{"compound": "ScCdCsSe3", "space_group": "Cmcm", "method": "r2SCAN+rVV10, harmonic", "lowest optical phonon frequency ω_opt(Γ) in r2SCAN (< 0 if imaginary) [1/cm]": 41, "highest Γ-point phonon frequency without LO-TO splitting (r2SCAN) [1/cm]": 249, "softest cell-doubling zone-boundary phonon in r2SCAN (imaginary frequencies given as negative) [1/cm]": 25, "largest-magnitude imaginary frequency in the r2SCAN phonon spectrum (shown as negative, 0 if none) [1/cm]": 0, "ω_max (r2SCAN) [1/cm]": 265, "avg. phonon freq. (DFT, r2SCAN) [1/cm]": 123}
{"compound": "BaCsF3", "space_group": "Cmcm", "method": "r2SCAN", "mean atomic volume [Å³ per atom]": 24.2}
{"compound": "Th2Mo2C3", "space_group": "C2/m", "method": "PBEsol", "volumetric elastic modulus [GPa]": 174, "shear modulus of elasticity [GPa]": 84, "Young's modulus E [GPa]": 218}
{"compound": "CoAg2O2", "space_group": "P-3m1", "method": "r2SCAN", "site magnetic moment (max.) [μB]": 0.12, "magnetization [T]": 0.03, "abs(P(EF)) [%]": 65, "magnetic energy difference ΔE = E_other − EFM (lowest-energy other order) [meV per magnetic atom]": 4}
{"compound": "NbRbSeS2", "space_group": "Cmc21", "system": "gap: HSE06, wavelength: 589, thickness: 500", "method": "r2SCAN with independent particles and HSE06's gap, where absorption reaches 1 per μm", "photon energy at α = 1 × 10⁴ cm⁻¹ [eV]": 1.32}
{"compound": "SnTiBa2O6", "space_group": "Fm-3m", "method": "r2SCAN, averaged at 300 K", "mean hole effective mass mh* [m₀]": 1.905}
{"compound": "AlLuSi", "space_group": "Cmcm", "method": "r2SCAN", "mass per unit volume [g/cm³]": 6.94, "energy relative to competing phases [meV per atom]": -7, "E_coh [eV per atom]": 4.82, "density of states at the Fermi level [per eV per atom]": 0.26}
{"compound": "B1 PbS", "system": "temperature: 300", "method": "PET-MAD, anharmonic (SCPH), on a structure that the potential relaxed and DFT didn't", "degree of anharmonicity σ at 300 K from SCPH with a machine-learning interatomic potential, neglecting zero-point vibrations": 0.38}
{"compound": "TlSbO3", "space_group": "Fd-3m", "method": "G0W0 with spin-orbit coupling", "theoretical electronic band gap [eV]": 1.27}
{"compound": "AuKSe", "space_group": "Pmma", "observed": "AuKSe (Cmcm): volume 29.27 Å³/atom (diffraction)", "method": "r2SCAN", "mean atomic volume [Å³ per atom]": 29.8}
{"compound": "Rh2TaB2", "space_group": "P31", "method": "PBEsol", "mean atomic volume [Å³ per atom]": 11.1}
{"compound": "AuNa2As", "space_group": "Cmcm", "method": "r2SCAN+rVV10", "mass per unit volume [g/cm³]": 6.01, "energy relative to competing phases [meV per atom]": -76, "E_coh [eV per atom]": 2.84}